In7P6As (R3m), -0.8% biaxial strain in the (0001) plane by GFN1-xTB (tight binding) -> strain energy 1.230 meV atom⁻¹, half-trace of the in-plane stress tensor (compression negative) -0.932 GPa
cubic CsGeI3 (Pm-3m) by PBEsol -> calculated lowest direct band-gap energy E_dir 0.336 eV [expt.: CsGeI3 (R3m): band gap 1.6 eV]
Ga4Al2P3As3 (#156), +1% strain along the [11-20] axis, no transverse cell relaxation by LDA -> harmonic mean of the directional hole effective masses 0.205 mₑ
indium antimonide InSb, P = 2 GPa by r2SCAN -> atomic volume 34 Å3/atom [expt.: InSb (F-43m) at ambient pressure: volume 33.98 Å³/atom (diffraction)]
MgPb5Se3Te3 (#156) by HSEsol -> calculated lowest direct band-gap energy E_dir 1.499 eV
Al by WC -> incompressibility 85 GPa [expt.: bulk modulus 70 GPa (typical value)]
VTiCN (P4/mmm) by GFN1-xTB (tight binding) (remark: without LO-TO splitting) -> maximum zone-center phonon frequency (no LO-TO splitting) 588 cm^-1
aluminum indium gallium oxide AlInGa2O6 (#164), -0.5% (0001) biaxial strain by PBEsol -> me* 0.25 mₑ
magnesium indium hafnium oxide MgIn2HfO6 (#164) by r2SCAN -> calculated band gap 1.9 eV
lanthanum lutetium tantalum oxide LaLuTa2O8 (#3) by mBJ (remark: doubtful) -> harmonic mean of the directional hole effective masses 5.046 mₑ
aluminum nitride AlN, P = 10 GPa by GW (G0W0 from PBE) -> calculated lowest direct band-gap energy E_dir 6.021 eV [expt.: AlN (wurtzite, P63mc) at ambient pressure: band gap 6.23 eV (direct)]
barium cadmium oxide Ba4CdO5 (#139) by PBE -> me* 0.49 mₑ
titanium silicide TiSi (#216) by r2SCAN -> calculated band gap 0.3 eV [expt.: TiSi (Pnma): band gap 0 eV (metallic, no gap)]
MoO3, sheet, +1.5% biaxial strain in its plane by LDA -> electron affinity 7.0 eV
ordered In0.75Ga0.25Te (#156), -3% (0001) biaxial strain by r2SCAN+D3(BJ) -> atomic volume 33 Å3/atom
CuAu-I ordered In0.5Ga0.5As (#115) by SevenNet-0 (machine-learned potential) -> incompressibility 48 GPa
α-cristobalite-like CO2, (001) in-plane biaxial strain of -3.6%, no out-of-plane cell relaxation by PBEsol+D3 -> harmonic mean of the directional hole effective masses 1.345 mₑ
platinum palladium nickel silicide Pt5Pd2NiSi8 (#6), -1.2% uniaxial strain parallel to [010] by PET-OMat-S (machine-learned potential) -> strain energy 0.789 meV atom⁻¹, uniaxial tensile stress (negative in compression) -1.374 GPa
NbWMo (P3m1), at 4 GPa by r2SCAN -> lattice constant a 4.503 Å, c-axis length 2.763 Å, density 12.75 g/cc, mean nearest-neighbor separation 2.750 Å, shortest bond length from Mo to its first coordination sphere 2.749 Å, first-shell Mo bond distance (max.) 2.763 Å
Li4InVO6 (Cm), -1% biaxial strain in the (001) plane by PBE -> atomic volume 12 Å3/atom
SrRu2GeO6 (#123), P = 2 GPa by PBEsol (remark: doubtful) -> net spin moment 0.3 μB per atom
aluminum phosphide Al4P3 (#166) by optB88-vdW (remark: doubtful: it includes the strain energy of another functional's geometry) -> heat of formation -0.4 eV per atom
nickel germanide Ni2Ge (#194), +2% (0001) biaxial strain by WC -> density of states N(E) averaged over approximately EF ± 0.2 eV 0.627 states/eV per atom, strain energy 10.89 meV atom⁻¹, half-trace of the in-plane stress tensor (compression negative) 7.563 GPa
SnGeTe2 (R-3m) by PBEsol -> lattice constant a 4.305 Å, c-axis length 21.19 Å, density 6.540 g/cc, mean nearest-neighbor separation 3.013 Å, shortest bond length from Ge to its first coordination sphere 2.975 Å, first-shell Ge bond distance (max.) 2.975 Å